Simulation summary

At the SevenNet-l3i5 (machine-learned potential) level, the point defect Mn(Si) in β-tin Si (space group #141) (1 out of 32) shows a substitution energy E_sub of -0.09 eV.

According to PET-OMat-S (machine-learned potential), Zn3WN4 (space group #31) has a heat of formation of -0.30 eV atom⁻¹.

According to PBEsol, ordered W0.75Mo0.25 (space group #11) has a V/N of 15.6 Å³/atom.

At the PBEsol level, ordered SnGe0.5Si1.5N4 (space group #6) shows an a of 7.921 angstrom, a b of 3.099 angstrom, a lattice constant c of 7.982 angstrom, a ρ of 4.825 g/cm3, a mean distance to the closest neighbouring atom of 1.801 angstrom and a conventional unit-cell parameter β of 117.2 deg.

At the PBE level, monoclinic Ga2O3 (remark: doubtful: it includes the strain energy of another functional's geometry) shows a heat of formation of -1.78 eV atom⁻¹. When it is measured, the formation enthalpy is -1089 kJ/mol (298.15 K).

According to AM05, hexagonal Na3P (space group P63/mmc) has a calculated width of the largest electronic gap close to EF of 0.394 eV and a calculated occupied-unoccupied gap of 0.394 eV.

At the LDA level, an ultrathin sheet of CoCrS2Br2 (space group #25) (number of layers: 1) shows a cleaving energy of 0.23 J m-2.

According to PBE, the CsLiTeO4(100) surface (space group #82) (6.0 Å slab) has a γ_surf of 0.19 J m-2.

According to SevenNet-0 (machine-learned potential), the neutral point defect v(Zn) (next to 3 S and 1 Se) in ordered ZnS0.5Se0.5 (space group #160) (28-atom simulation cell, with respect to the elemental phases) has an E_form of 2.65 eV.

According to PBE, Ti6C5N (space group P-3m1) has an electronic DOS in a window of about ±0.4 eV centered on the Fermi energy of 0.209 states/eV per atom.

According to PBE, the point defect N(O) (10-fold site) in ordered Hf0.5Zr0.5O2 (space group #115) (with 6.25% nitrogen) has a total magnetization of the cell of 1 Bohr magnetons and a largest local magnetic moment (spin contribution) of 0.505 Bohr magnetons.

At the PBEsol level, Au3CdSn (space group #156) shows a V/N of 20.7 Å³/atom.

At the PBEsol level, NdRh2Si2 (space group #139) shows a V/N of 16.6 Å³/atom. Measurements on it find a volume of 16.48 Å³/atom (diffraction).

At the PBEsol level, the point defect Pb(Sn) in Fe3Sn (space group #194) (with 25% lead) shows an a of 5.400 angstrom, a lattice constant c of 4.255 angstrom, a mean distance between the dopant and its 12 nearest neighbours of 2.729 angstrom and a volume change per atom of 1.833 %.

At the PBEsol level, the ordered Cd0.5Zn0.5Se(11-20) surface (space group #160) (8.3 Å slab) shows a valence band maximum below the vacuum level of 5.72 eV.

According to optB88-vdW, the point defect As(Sn) (site 1 of 2) in Pd3Ag2CuSn2 (space group #25) (with 25% arsenic) has an electronic DOS in a window of about ±0.4 eV centered on the Fermi energy of 0.409 states/eV per atom.